According to PBEsol, the (100) surface of LiMnAs (P4/nmm) (7.6 Å film) (remark: not the ground state) has a density of states within about 0.2 eV of the Fermi level of 0.567 states/eV per atom, a spin polarisation near the Fermi level of -12.72 % and a largest spin moment on one atom of 2.942 μB.

According to RPBE, Nb5TaN6(10-10) (P-62m, No. 189) (8.9 Å thick film) has a density of states within about 0.2 eV of the Fermi level of 0.564 states/eV per atom.

According to PBEsol, MoHfN2(11-20) (P-6m2, No. 187) (8.8 Å thick film) has a density of states within about 0.2 eV of the Fermi level of 0.449 states/eV per atom.

According to PBE, the (001) surface of In (Fm-3m) (12.0 Å film) has a density of states within about 0.2 eV of the Fermi level of 0.543 states/eV per atom.

At the PBEsol level, the (11-20) surface of TaNb2N3 (P-6m2) (5.9 Å film) shows a density of states within about 0.2 eV of the Fermi level of 0.617 states/eV per atom.

According to PBE, ordered PdGe0.5Si0.5(100) (Pmn21, No. 31) (5.2 Å thick film) has a density of states within about 0.2 eV of the Fermi level of 0.401 states/eV per atom.

At the vdW-DF-cx level, a sheet of Zr2WTiSe8 (P2/m) (2 layers) shows a density of states within about 0.2 eV of the Fermi level of 0.542 states/eV per atom.

At the LDA level, a 2D sheet of CdI2-type iron dibromide (1L nanosheet) shows a density of states within about 0.2 eV of the Fermi level of 1.004 states/eV per atom, a spin polarisation near the Fermi level of -100 % and a largest spin moment on one atom of 3.342 μB.

According to LDA, NiFe2(110) (Cmme, No. 67) (4.6 Å thick film) has a density of states within about 0.2 eV of the Fermi level of 1.300 states/eV per atom, a spin polarisation near the Fermi level of -39.00 % and a largest spin moment on one atom of 2.799 μB.

According to PBEsol, a (110) slab of nickel monoaluminide (ca. 12 Å thick, outermost aluminum exchanged for iron) has a density of states within about 0.2 eV of the Fermi level of 0.686 states/eV per atom, a spin polarisation near the Fermi level of -42.69 % and a largest spin moment on one atom of 2.994 μB.

According to LDA, Cd2SnSe2Te(11-20) (P-3m1, No. 164) (8.3 Å thick film) (remark: doubtful) has a density of states within about 0.2 eV of the Fermi level of 0.094 states/eV per atom.

At the PBEsol level, FeMn(110) (Pm-3m, No. 221) (3.9 Å thick film) (remark: doubtful) shows a density of states within about 0.2 eV of the Fermi level of 1.431 states/eV per atom, a spin polarisation near the Fermi level of 38.00 % and a largest spin moment on one atom of 2.934 μB.

According to PBEsol, Ir2BaP2(101) (I4/mmm, No. 139) (11.3 Å thick film) has a density of states within about 0.2 eV of the Fermi level of 0.387 states/eV per atom.

According to LDA, the (001) surface of MnP-type PdSi (Pnma) (15.2 Å film) has a density of states within about 0.2 eV of the Fermi level of 0.380 states/eV per atom.

At the PBEsol level, AlGaMnCr3 (P4mm, No. 99) shows a density of states within about 0.2 eV of the Fermi level of 0.692 states/eV per atom, a shear modulus (Hill average) of 120.1 GPa, a Young's modulus (Hill average) of 303.1 GPa, an elastic constant C11 of 375.3 GPa, an elastic constant C12 of 132.7 GPa and an elastic constant C13 of 148.2 GPa.

At the r²SCAN level, Heusler-type trimanganese silicide shows a density of states within about 0.2 eV of the Fermi level of 0.843 states/eV per atom, a mean Fermi velocity of 2.194 10⁵ m/s, a spin polarisation near the Fermi level of 27.65 % and a largest spin moment on one atom of 2.858 μB. Experiment gives it an ordered moment of 0.19 μB (single crystal, for Mn, single-crystal neutron diffraction).